With PET-OMat-S (machine-learned potential), we obtain for Ru3Ir [#164] (+2% biaxial strain in the (11-20) plane) a volume of 14.4 Å³/atom.
With PBE, we obtain for Nb3CoPd2Ge3 [Amm2] a volume of 15.5 Å³/atom.
Calculations on Mo (at 1.5 GPa) with PBE yield a volume of 15.7 Å³/atom. Experiment gives Mo (Im-3m) at ambient pressure a volume of 15.58 Å³/atom (diffraction).
Calculations on LiPbN [#131] (at 1.5 GPa) with PET-MAD-S 1.6 (machine-learned potential) yield a volume of 16.5 Å³/atom.
Calculations on RuNi3Si8 [#123] with GFN1-xTB (tight binding) yield a volume of 15.2 Å³/atom.
With PBE, we obtain for NaGe2N3 [#36] (-2.25% uniaxial strain along [010]) a volume of 12.5 Å³/atom.
Calculations on Hf2MoN3 [#164] with PBE yield a volume of 11.2 Å³/atom.
Calculations on Fe4CoNi3 [#99] (-1.2% biaxial strain in the (100) plane) with MEAM (force field) yield a volume of 11.3 Å³/atom.
With SevenNet-0 (machine-learned potential), we obtain for EuCo2Ge2 [#139] a volume of 16.9 Å³/atom.
With GFN1-xTB (tight binding), we obtain for ordered CoGe0.25Si0.75 [#146] (at 12 GPa) a volume of 11.0 Å³/atom.
With rigid-ion Morse (force field), we obtain for ilmenite-type CoTiO3 a volume of 10.6 Å³/atom. Experiment gives CoTiO3 (R-3) a volume of 10.27 Å³/atom (diffraction).
With PBE, we obtain for CdSnP2 [#156] (+1% uniaxial strain along [11-20]) a volume of 26.7 Å³/atom.